Simulation summary

Zr3NiCu2Al3 (space group P31m), Fe substituting for Cu, 1 in 6 | r²SCAN | cell parameter a: 6.572 Å | unit-cell edge length c: 3.892 Å | ⟨d⟩ from the doped site to its 9 NNs: 2.643 Å | per-atom volume change ΔV/V0: -0.523 %
Pa3P4 (protactinium phosphide) (space group I-43d, No. 220), substitutional selenium impurity at the phosphorus site, site fraction 1/16 | r²SCAN | cell parameter a: 8.310 Å | ⟨d⟩ from the doped site to its 9 NNs: 3.004 Å | per-atom volume change ΔV/V0: 0.652 %
LaYGe3 (lanthanum yttrium germanide) (space group C2/c, No. 15), substitutional lutetium impurity at the yttrium site, site fraction 1/6 | r²SCAN | cell parameter a: 4.350 Å | length of lattice vector b: 26.89 Å | unit-cell edge length c: 4.016 Å | ⟨d⟩ from the doped site to its 7 NNs: 2.960 Å | per-atom volume change ΔV/V0: -0.484 %
Ta3W4Mo2 intermetallic (space group P-3m1, No. 164) | r²SCAN | cell parameter a: 4.536 Å | unit-cell edge length c: 8.289 Å | mass per unit volume: 16.53 g/cm3 | average nearest-neighbor distance: 2.742 Å | shortest interatomic distance d_min: 2.727 Å
triclinic CuWO4 (space group P-1), Te substituting for Cu, 1 in 4 | r²SCAN (remark: not the ground state) | cell parameter a: 4.798 Å | length of lattice vector b: 5.005 Å | unit-cell edge length c: 5.796 Å | ⟨d⟩ from the doped site to its 4 NNs: 2.046 Å | per-atom volume change ΔV/V0: 4.151 %
Fe3N2 (iron nitride) (space group Pnma, No. 62) | r²SCAN | cell parameter a: 5.798 Å | length of lattice vector b: 2.777 Å | unit-cell edge length c: 11.18 Å | mass per unit volume: 7.211 g/cm3 | average nearest-neighbor distance: 2.023 Å | shortest interatomic distance d_min: 1.935 Å
χ-Fe5C2 | PBEsol | cell parameter a: 11.43 Å | length of lattice vector b: 4.435 Å | unit-cell edge length c: 4.909 Å | mass per unit volume: 8.163 g/cm3 | average nearest-neighbor distance: 1.936 Å | β angle of the conventional unit cell: 97.47 degrees; vs experimental value: a = 11.588, b = 4.579, c = 5.059 Å (powder diffraction, on the paper's own axes)
BaMnZnF6 (barium manganese zinc fluoride) (space group P312, No. 149) | r²SCAN | cell parameter a: 5.486 Å | unit-cell edge length c: 5.530 Å
L12 Fe3Pt (space group Pm-3m), Cu substituting for Fe, 1 in 24 | PBEsol | cell parameter a: 3.673 Å | ⟨d⟩ from the doped site to its 12 NNs: 2.590 Å | per-atom volume change ΔV/V0: -0.063 %
L12 PtCu3, substitutional ruthenium impurity at the platinum site, site fraction 1/8 | r²SCAN | cell parameter a: 3.681 Å | ⟨d⟩ from the doped site to its 12 NNs: 2.591 Å | per-atom volume change ΔV/V0: -0.207 %
Ba3UAgS6 (barium uranium silver sulfide) (space group R-3c, No. 167), substitutional zinc impurity at the silver site, site fraction 1/4 | PBEsol | cell parameter a: 12.12 Å | unit-cell edge length c: 13.56 Å | ⟨d⟩ from the doped site to its 6 NNs: 2.691 Å | per-atom volume change ΔV/V0: -0.465 %
stannite-type AZTS, substitutional calcium impurity at the silver site, site fraction 1/8 | r²SCAN | cell parameter a: 5.533 Å | unit-cell edge length c: 12.29 Å | ⟨d⟩ from the doped site to its 4 NNs: 2.688 Å | per-atom volume change ΔV/V0: 2.533 %
minium (trilead tetraoxide), substitutional aluminum impurity at the lead site (6-fold site), site fraction 1/12 | r²SCAN | cell parameter a: 8.748 Å | unit-cell edge length c: 6.476 Å | ⟨d⟩ from the doped site to its 6 NNs: 1.959 Å | per-atom volume change ΔV/V0: -5.685 %
β-Ga2Se3 (space group Cc), Co substituting for Ga (site 2 of 2), 1 in 12 | r²SCAN | cell parameter a: 6.728 Å | length of lattice vector b: 11.76 Å | unit-cell edge length c: 6.633 Å | ⟨d⟩ from the doped site to its 4 NNs: 2.386 Å | per-atom volume change ΔV/V0: -1.030 %
MgZr3Ti2 intermetallic (space group P4/mmm, No. 123), substitutional manganese impurity at the magnesium site, site fraction 1/4 | r²SCAN | cell parameter a: 3.062 Å | unit-cell edge length c: 13.38 Å | ⟨d⟩ from the doped site to its 12 NNs: 3.183 Å | per-atom volume change ΔV/V0: -1.702 %
LiCaMgSiN3 (space group C2/m, No. 12) | PBEsol | cell parameter a: 5.543 Å | length of lattice vector b: 9.803 Å | unit-cell edge length c: 5.986 Å | mass per unit volume: 2.910 g/cm3 | average nearest-neighbor distance: 1.927 Å | β angle of the conventional unit cell: 97.06 degrees; vs experimental value: a = 5.547, b = 9.844, c = 5.998 Å (single crystal, 293 K, single-crystal X-ray diffraction, on the paper's own axes)
Mn2Fe2Ni (space group Cm) | PBEsol | cell parameter a: 4.204 Å | length of lattice vector b: 2.427 Å | unit-cell edge length c: 10.05 Å | mass per unit volume: 9.165 g/cm3 | average nearest-neighbor distance: 2.372 Å | average distance from Ni to its 12 nearest neighbors: 2.455 Å
YHBrI (space group P-6m2, No. 187) | r2SCAN+D3(BJ) | cell parameter a: 3.905 Å | unit-cell edge length c: 14.76 Å
lithium hexafluoroplumbate(IV) (space group R3, No. 146), substitutional manganese impurity at the lithium site (site 1 of 2), site fraction 1/8 | r²SCAN | cell parameter a: 5.257 Å | unit-cell edge length c: 14.38 Å | ⟨d⟩ from the doped site to its 6 NNs: 1.979 Å | per-atom volume change ΔV/V0: 3.322 %
Ru2Ni3CuAl6 (space group P4mm) | r²SCAN | cell parameter a: 2.951 Å | unit-cell edge length c: 17.20 Å
Mn2Ga3 intermetallic (space group P4/m, No. 83) | r²SCAN | cell parameter a: 6.094 Å | unit-cell edge length c: 3.843 Å | mass per unit volume: 7.424 g/cm3 | average nearest-neighbor distance: 2.611 Å | shortest interatomic distance d_min: 2.605 Å
1T-HfSe2 (space group P-3m1), S substituting for Se, 1 in 18 | r2SCAN+D3(BJ) | cell parameter a: 3.744 Å | unit-cell edge length c: 6.199 Å | ⟨d⟩ from the doped site to its 3 NNs: 2.542 Å | per-atom volume change ΔV/V0: -0.561 %
MnGaGe (manganese gallium germanide) (space group P4/nmm, No. 129), substitutional vanadium impurity at the manganese site, site fraction 1/8 | PBEsol | cell parameter a: 3.893 Å | unit-cell edge length c: 5.815 Å | ⟨d⟩ from the doped site to its 12 NNs: 2.648 Å | per-atom volume change ΔV/V0: 1.952 %
Mg3Cd2ZnTe6 (magnesium cadmium zinc telluride) (space group P-4m2, No. 115) | r²SCAN | cell parameter a: 4.563 Å | unit-cell edge length c: 19.25 Å